Compound	Space group	System	experiment	Functional	Remark	Result
4H-germanium	-	-	a = 3.99, c = 13.107 Å (4-layer polytype, powder X-ray diffraction refinement); Ge (diamond cubic, Fd-3m): density 5.323 g/cm³ (293 K)	DFT-PBE	-	unit-cell parameter a 4.070 angstrom; length of lattice vector c 13.32 angstrom; density 5.052 g/cm³; mean nearest-neighbour (NN) spacing 2.489 angstrom
B3PSb2	No. 156	biaxially strained by -1% in the (0001) plane	-	SevenNet-0 (machine-learned potential)	-	ΔE vs. the undeformed cell 2.337 meV atom⁻¹; mean biaxial stress (tension positive) -2.309 GPa
RbScRu2O6 (rubidium scandium ruthenium oxide)	No. 123	-	-	SevenNet-l3i5 (machine-learned potential)	-	wavenumber of the lowest-lying optical phonon at the Brillouin zone centre (negative if imaginary) -255.4 cm-1
NdZnSbO	P4/nmm	-	-	DFT (LDA)	-	net magnetic moment μ 0.78 μB per atom
Rb2MoO4	C2/m	-	volume 20.24 Å³/atom (diffraction)	DFT-PBE	-	volume 21.4 A^3/atom
FeCoB (iron cobalt boride)	No. 46	biaxially strained by -3% in the (001) plane	-	DFT-PBE	-	volume 8.6 A^3/atom
MoSSe	-	sheet	-	DFT-PBE	-	wavenumber of the lowest-lying optical phonon at the Brillouin zone centre (negative if imaginary) 148.2 cm-1
B2 NiMn	Pm-3m	-	-	SevenNet-0 (machine-learned potential)	without LO-TO splitting	top zone-centre optical mode 209 cm-1
α-elemental tin	-	-	-	DFT-PBE	doubtful	DOS near E_F (about ±0.2 eV) 0.055 states/eV per atom
InGaAlP3 (indium gallium aluminum phosphide)	No. 156	(10-10) plane strained biaxially by +2%, remaining dimensions unchanged	-	DFT-PBE	-	ΔE vs. the undeformed cell 9.146 meV atom⁻¹; mean biaxial stress (tension positive) 3.140 GPa
PdNi7Si8 (palladium nickel silicide)	No. 8	biaxially strained by -3% in the (001) plane	-	DFT-PBEsol	-	first-shell Ni bond distance (max.) 2.784 angstrom; out-of-plane strain ε_⊥ for the (001) orientation 3.471 %
HfSnGeSi3N8	No. 6	under 3 GPa pressure	-	DFT-PBE	-	calculated E_g^dir 2.047 eV
YSc2AlN4 (yttrium scandium aluminum nitride)	No. 6	at the lattice parameters of YGa2AlN4	-	GW (G₀W₀@PBEsol)	-	calculated energy gap 3.65 eV
ilmenite CdSnO3	R-3	-	-	PBE+D3(BJ)	-	E_f -1.57 eV per atom
Ru2IrNi2Al5 intermetallic	No. 99	-	-	DFT-PBEsol	-	volume 12.7 A^3/atom
ZrTi2VSi4 (zirconium titanium vanadium silicide)	No. 25	-	-	DFT-PBEsol	-	density 4.838 g/cm³; mean nearest-neighbour (NN) spacing 2.560 angstrom; unit-cell parameter a 3.588 angstrom; unit cell dimension b 7.352 angstrom; length of lattice vector c 4.557 angstrom; average distance from the Zr site to its 12 nearest neighbors 2.840 angstrom
B3AlN2As2	No. 156	-	-	DFT (LDA)	-	E_f -0.35 eV per atom
BaSrTiSnO6	No. 47	-	-	PET-MAD-S 1.6 (machine-learned potential)	-	volume 13.1 A^3/atom
HfZrO4	P-4m2	+3.6% uniaxial strain along [001]	-	DFT-PBEsol	-	unit-cell parameter a 3.556 angstrom; length of lattice vector c 5.340 angstrom; density 8.206 g/cm³; mean nearest-neighbour (NN) spacing 2.053 angstrom; min. O–1NN distance 2.047 angstrom; first-shell O bond distance (max.) 2.059 angstrom
boron monophosphide	No. 194	-	BP (F-43m): volume 11.77 Å³/atom (diffraction)	optB88-vdW	-	volume 16.2 A^3/atom
Ba3S2Se	No. 187	-	-	GLLB-SC	-	calculated E_g^dir 4.415 eV
sodium nitrite	No. 44	+1.6% uniaxial deformation along [010]	-	DFT-PBEsol	-	electron effective mass 2.91 m_e
CoCu	Cmmm	at 10 GPa	-	EAM (force field)	-	volume 10.9 A^3/atom
wurtzite InAs	P63mc	-	a = 4.274 Å (wurtzite); InAs (F-43m): density 5.66 g/cm³ (300 K)	DFT-PBEsol	-	unit-cell parameter a 4.298 angstrom; length of lattice vector c 7.062 angstrom; density 5.576 g/cm³; mean nearest-neighbour (NN) spacing 2.636 angstrom; min. In–1NN distance 2.636 angstrom; first-shell In bond distance (max.) 2.644 angstrom
FeZnO2 (iron zinc oxide)	No. 99	-	-	rVV10	-	density 5.768 g/cm³; mean nearest-neighbour (NN) spacing 1.990 angstrom; unit-cell parameter a 3.856 angstrom; length of lattice vector c 2.967 angstrom; average distance from the Fe site to its 4 nearest neighbors 1.929 angstrom
zinc silicon nitride	No. 160	biaxially strained by -1.6% in the (0001) plane	-	DFT-PBEsol	-	ΔE vs. the undeformed cell 7.173 meV atom⁻¹; mean biaxial stress (tension positive) -6.846 GPa
YSc3In2N6 (yttrium scandium indium nitride)	No. 8	-0.75% uniaxial deformation along [100]	-	DFT-PBE	doubtful	electron effective mass 0.37 m_e
MgLu2O4 (magnesium lutetium oxide)	No. 139	-	-	LAK	-	directionally averaged hole effective mass (harmonic mean) 1.354 m_e
MgAl2ZrO6	P4/mmm	-	-	DFT-PBEsol	-	wavenumber of the lowest-lying optical phonon at the Brillouin zone centre (negative if imaginary) -235.5 cm-1
Ti3WIrCu5 intermetallic	No. 38	under 8 GPa pressure	-	BLYP	-	volume 14.0 A^3/atom
Si4GeSn3	No. 8	biaxially strained by -3% in the (001) plane	-	DFT (LDA)	-	volume 23.5 A^3/atom
Ag5NiSn2	Pmm2	+2.25% shear strain between [001] and [010]	-	DFT-PBE	-	calculated energy gap 0.00 eV